DFT results

According to vdW-DF, cubic rhenium trioxide (Pm-3m) (at 3 GPa) has a DOS within ~0.2 eV of E_F of 0.226 states/eV per atom, an average electron speed at the Fermi level of 8.504 10⁵ m/s, a polarization-averaged intraband plasma energy of 5.622 eV and a directionally averaged resistivity–mean free path product of 13.22 10⁻¹⁶ Ω m². Experiment gives ReO3 (Pm-3m) a plasma energy of 5.5 eV (by Drude analysis of optical data, on a bulk sample).
At the DFT (PBEsol) level, Rh2LiSi2 (P4/mbm) (on the lattice of Rh2PdSi2) shows a calculated energy band gap of 0.00 eV.
At the r2SCAN meta-GGA level, CsRb3K2As2 (P3m1) shows an enthalpy of formation of -0.44 eV/atom.
At the DFT-LDA level, HgZn4Te5 (I-4m2) (at 6 GPa) shows a calculated smallest direct gap of 0.832 eV.
At the PET-OMAD-S+D3(BJ) (machine-learned potential) level, K2TeBr4I2 (C2/m) (remark: without LO-TO splitting) shows a highest phonon wavenumber at q = 0 (without LO–TO splitting) of 199 1/cm.
At the optB88-vdW level, Sc4Sb3Se (Pm-3m) shows an average volume per atom of 24.3 Å³ per atom.
According to r2SCAN meta-GGA, Ca2H3Cl (P-3m1) has a mean high-frequency relative permittivity of 4.198, an orientationally averaged refractive index in the long-wavelength limit of 2.049 and an optical birefringence (extraordinary minus ordinary) of -0.165.
According to r2SCAN+rVV10, MoNi2 (C2/c) has a calculated energy band gap of 0.00 eV.
At the PET-OMat-S (machine-learned potential) level, LaRu2P2 (I4/mmm) shows an average volume per atom of 17.8 Å³ per atom.
According to mTASK, Ca3In3S3ICl2 (Cm) has a hole eff. mass (directional harmonic avg.) of 0.922 m_e.
At the AM05 level, La2Zn2AsSbO2 (P4mm) (+2.4% biaxial strain in the (001) plane) shows an average volume per atom of 20.0 Å³ per atom.
At the PET-OMAD-S+D3(BJ) (machine-learned potential) level, NaPt2S3 (R-3m) shows a bulk modulus B of 51 GPa.
According to DFT-LDA, WIr2Cu (I4/mmm) has an average volume per atom of 13.6 Å³ per atom.
At the rev-vdW-DF2 level, InGaAl4P2Sb4 (Cm) shows a calculated smallest direct gap of 0.589 eV.
At the AM05 level, InGaAsBi (P3m1) shows a lowest q = 0 optical phonon frequency ν_opt (minus sign if imaginary) of 34.89 1/cm.
At the r2SCAN meta-GGA level, TaGeAs (I4mm) shows an average volume per atom of 16.3 Å³ per atom.